PET-OMAD-S+D3(BJ) (machine-learned potential) gives orthorhombic beryllium bromide (BeBr2) in Ibam a mean atomic volume of 24.4 A^3/atom. Experiment gives BeBr2 (Ibam) a volume of 26.77 Å³/atom (diffraction). rVV10 gives orthorhombic Fe-Pd compound Fe7Pd in Pmmm a mean atomic volume of 12.4 A^3/atom. SCAN+rVV10 predicts that tetragonal cerium zinc nitride (Ce3ZnN) in P4/mmm has a mean atomic volume of 20.7 A^3/atom. MACE-MPA-0 (machine-learned potential) predicts that MoAlF6 in Fm-3m has a mean atomic volume of 15.0 A^3/atom. SevenNet-0 (machine-learned potential) gives cubic KMnC3N3 in Fm-3m a mean atomic volume of 15.9 A^3/atom. As measured, KMnC3N3 (P21/c) has a volume of 16.45 Å³/atom (293 K, diffraction). GGA-PBEsol predicts that monoclinic Cs2CoSeSF in Cm ([11-20] axis strained uniaxially by +2%) has a mean atomic volume of 22.5 A^3/atom. r2SCAN+SOC predicts that LaPdCuCd in R3m has a mean atomic volume of 21.6 A^3/atom. vdW-DF-cx gives tetragonal Ti-Mo-Ir compound Ti4MoIr3 in I4/mmm a mean atomic volume of 14.8 A^3/atom. PET-MAD-S 1.6 (machine-learned potential) gives RbKZnTe in F-43m a mean atomic volume of 37.5 A^3/atom. r²SCAN gives rhombohedral manganese aluminum tin oxide (MnAl2SnO6) in R3 a mean atomic volume of 10.0 A^3/atom. r²SCAN predicts that cubic Nb-W compound Nb3W5 in Im-3m has a mean atomic volume of 16.6 A^3/atom. LDA gives tetragonal Ti2Rh2CoCuAl2 in P-4m2 a mean atomic volume of 13.0 A^3/atom.